r²SCAN run on LaAuO2 (space group R-3m, #166) finished: computed Eg = 2.86 eV
HSE run on RbSc2F7 (space group Cmmm, #65) finished: computed Eg = 8.29 eV
GW (G₀W₀@HSE06) run on CsYHgSe3 (space group Cmcm, #63), start: HSE06 finished: computed Eg = 2.99 eV; vs expt.: band gap = 2.54 eV (orthorhombic, single crystal, (001) face, measured on (001) crystal face)
r²SCAN run on Ti2ReCu2H2 (space group I4mm, #107) finished: computed Eg = 0.00 eV
HSE run on spinel Y2CdS4 finished: computed Eg = 2.10 eV
r²SCAN run on ScMnBe4 (space group Cmmm, #65) finished: computed Eg = 0.00 eV
HSE run on cubic double perovskite Ba2YBiO6 finished: computed Eg = 3.84 eV
r²SCAN run on Ir2SiB (space group Pnma) finished: computed Eg = 0.00 eV
DD-RSH-CAM run on LiSi2N3 (space group Cmc2_1, #36) finished: computed Eg = 7.66 eV; vs expt.: band gap = 6.4 eV (powder)
r²SCAN run on Co6Ga2Se6S3 (space group F222) finished: computed Eg = 0.68 eV
HSE run on BaSnS2 (space group Cc, #9) finished: computed Eg = 2.27 eV; vs expt.: BaSnS2 (monoclinic, P21/c): band gap = 2.4 eV
HSE run on Li7Mg4Bi5 (space group I-4, #82) finished: computed Eg = 1.18 eV
HSE run on YAlH6 (space group R-3m) finished: computed Eg = 3.08 eV
HSE run on CdGaAlTe4 (space group I-4, #82) finished: computed Eg = 1.61 eV
HSE run on Li4Mg3V2N6 (space group C2/m) finished: computed Eg = 1.88 eV
r²SCAN+rVV10 run on AgVCl6 (space group P4_2/m, #84) finished: computed Eg = 0.43 eV